[r2SCAN+rVV10] BiTeCl (space group P6₃mc): formation energy per atom = -0.70 eV/atom; vs measured: formation enthalpy -165.2 kJ/mol (298 K, from decomposition vapour pressure data)
[DFT-PBE] InGa₂Al₃Sb₆ (space group P31m): formation energy per atom = -0.14 eV/atom
[vdW-DF2] Ti₃SiO₈ (space group Immm) (remark: doubtful: it includes the strain energy of another functional's geometry): formation energy per atom = -3.13 eV/atom
[DFT-PBEsol] SnSi₂ (space group Imm2) (remark: doubtful: it includes the strain energy of another functional's geometry): formation energy per atom = 0.13 eV/atom
[PET-OMat-S+D3(BJ) (machine-learned potential)] In2PBr (space group Pmn21): formation energy per atom = -0.36 eV/atom
[PET-OMat-S (machine-learned potential)] TaMoN₂ (space group P6₃/mmc): formation energy per atom = -0.84 eV/atom
[LAK] ordered TiSi₀.₇₅Ge₀.₂₅ (space group P2/m) (remark: doubtful: it includes the strain energy of another functional's geometry): formation energy per atom = -0.39 eV/atom
[PET-OMat-S+D3(BJ) (machine-learned potential)] Sn₃SSe₅ (space group R3), sheet, 1L nanosheet: formation energy per atom = -0.31 eV/atom